ordered Sn₀.₅Ge₀.₂₅Si₀.₂₅ (Pmm2) by PET-OMat-S (machine-learned potential) => volume per atom 28.8 Å³ per atom
rutile-type tungsten(IV) oxide by revTPSS => volume per atom 11.2 Å³ per atom [measured: WO2 (P21/c): volume 11.09 Å³/atom (diffraction)]
In₂Ga₅P₇ (R3m), (0001) biaxial strain, ε = +1.5% by PET-OMat-S (machine-learned potential) => volume per atom 22.9 Å³ per atom
RuNi₃GeSi₃ (Pm) by PET-OMat-S (machine-learned potential) => volume per atom 12.9 Å³ per atom
pyrite-type magnesium dioxide, (110) biaxial strain, ε = +0.5% by PBE => volume per atom 10.0 Å³ per atom
ordered Mg₀.₇₅Zn₀.₂₅O (P4̄3m), (001) biaxial strain, ε = -0.5% by PBE => volume per atom 12.2 Å³ per atom
FePtPdNi (Pmmm), pressure: 4 GPa by PET-OMat-S (machine-learned potential) => volume per atom 12.9 Å³ per atom
MnNiCo₂ (P4mm) by PET-OMat-S (machine-learned potential) => volume per atom 10.8 Å³ per atom
ScGa4BN6 (P3m1) by MACE-MPA-0 (machine-learned potential) => volume per atom 11.2 Å³ per atom
Ag5In3Sb4 (Pmm2) by PBEsol => volume per atom 22.7 Å³ per atom
YbScSi₂ (Amm2), (100) biaxial strain, ε = -0.75% by PBE => volume per atom 20.3 Å³ per atom
NaBiO2 (P21/m) by MACE-MPA-0 (machine-learned potential) => volume per atom 19.8 Å³ per atom [measured: NaBiO2 (C2/c): volume 15.60 Å³/atom (diffraction)]
In2GaAs3 (I-4m2) by PBEsol => volume per atom 26.3 Å³ per atom
Pt₂Pd₃Ge₂V₃ (P3m1) by r²SCAN => volume per atom 17.4 Å³ per atom
ordered SnS₀.₅Se₀.₅ (R3̄m) by PBE => volume per atom 26.3 Å³ per atom
ordered Mg₀.₅Zn₀.₅O (R3̄m) by MACE-MPA-0+D3(BJ) (machine-learned potential) => volume per atom 9.6 Å³ per atom